| Formula | Space group | System | Method | Volume [Å³ per atom] | experiment |
|---|---|---|---|---|---|
| ordered Cd0.2Hg0.8S | R3m, No. 160 | - | Stillinger-Weber (force field) | 25.1 | - |
| HgCd2SeTe2 | I-4m2, No. 119 | - | MACE-MPA-0 (machine-learned potential) | 34.6 | - |
| Ga4S3Te3 | Immm | at 2 GPa | DFT (LDA) | 20.5 | - |
| ordered Si0.625Ge0.375 | P-43m, No. 215 | under 0.5 GPa pressure | PET-MAD-S 1.6 (machine-learned potential) | 20.9 | - |
| Pb3Se2Te | C2/m, No. 12 | ordered, space group Immm | MACE-MPA-0 (machine-learned potential) | 32.0 | - |
| Si9C | Imm2, No. 44 | - | DFT-PBEsol | 17.7 | - |
| Zn2SeTe | P-4m2 | - | DFT-PBE | 26.8 | - |
| lanthanum scandate | P3m1, No. 156 | - | DFT (LDA) | 13.1 | LaScO3 (Pnma): volume = 13.31 Å³/atom (diffraction) |
| HfSiC2 | P-4m2, No. 115 | - | DFT-PBEsol | 12.9 | - |
| rock-salt zinc oxide | Fm-3m, No. 225 | (001) biaxial strain, ε = -0.5% | DFT (LDA) | 9.3 | unstrained ZnO (P63mc): volume = 11.80 Å³/atom (diffraction) |
| Ni5Mn3 | Im-3m, No. 229 | - | DFT-PBEsol | 11.4 | - |
| ordered Ta0.5Nb0.5VO5 | Pm, No. 6 | uniaxial strain ε = -1% along [010] | MACE-MPA-0 (machine-learned potential) | 13.6 | - |
| β-NaFeO2-type magnesium silicon nitride | - | uniaxial strain ε = +2% along [100] | DFT-PBEsol | 10.8 | - |
| SnHfO3 | R-3 | -3% biaxial strain in the (0001) plane | rev-vdW-DF2 | 16.8 | - |
| Pd2Co2Fe3 | R3m, No. 160 | uniaxial strain ε = -3.6% along [0001] | DFT (LDA) | 11.6 | - |
| alpha-zirconium | - | - | optB88-vdW | 23.4 | volume = 23.28 Å³/atom (diffraction) |
| Fe4MnB2P | I4/mcm, No. 140 | (100) biaxial strain, ε = -1.5% | CHGNet 0.3.0 (machine-learned potential) | 9.5 | - |
| CuAu-ordered InGaSb2 | P-4m2 | +1% biaxial strain in the (001) plane | PBE+D3(BJ) | 32.2 | - |
| ordered Sn0.25Si0.75C | P3m1, No. 156 | - | DFT-PBE | 11.9 | - |
| InCu2Ag | P3m1, No. 156 | - | PET-MAD-S 1.6 (machine-learned potential) | 15.4 | - |
| K3PBr6 | Fm-3m, No. 225 | under 1 GPa pressure | DFT-PBE | 34.7 | - |
| AlIn6P4As3 | R3m, No. 160 | - | GFN1-xTB (tight binding) | 26.2 | - |
| HfNb2CN2 | I4/mmm, No. 139 | - | PET-MAD-S 1.6 (machine-learned potential) | 11.3 | - |
| niobium diarsenide | C2/m, No. 12 | relaxed from C2 | PET-MAD-S 1.6 (machine-learned potential) | 18.4 | volume = 18.01 Å³/atom (295 K, diffraction) |
| β-quartz GeO2 | P6222 | - | DFT-PBEsol | 16.4 | GeO2 (P42/mnm): volume = 9.20 Å³/atom (diffraction) |
| NiCu | C2/m | +1.2% uniaxial strain along [010] | EAM (force field) | 11.4 | - |
| CuSc2GeN4 | P-6m2, No. 187 | - | DFT-PBEsol | 12.0 | - |
| Sn2CuAgNi4 | Pm, No. 6 | - | PET-OMat-S (machine-learned potential) | 14.1 | - |
| wurtzite zinc selenide | P6_3mc, No. 186 | - | revPBE | 24.1 | volume = 22.39 Å³/atom (diffraction) |
| CrMoW2C4 | Pmm2, No. 25 | 22% unlike-species pairs, Pmm2 ordering | WC | 9.9 | - |
| Li5PS4Cl2 | Amm2 | - | DFT-PBE | 19.0 | - |
| Nb2Pb3O8 | C2, No. 5 | - | PBE+U | 17.0 | - |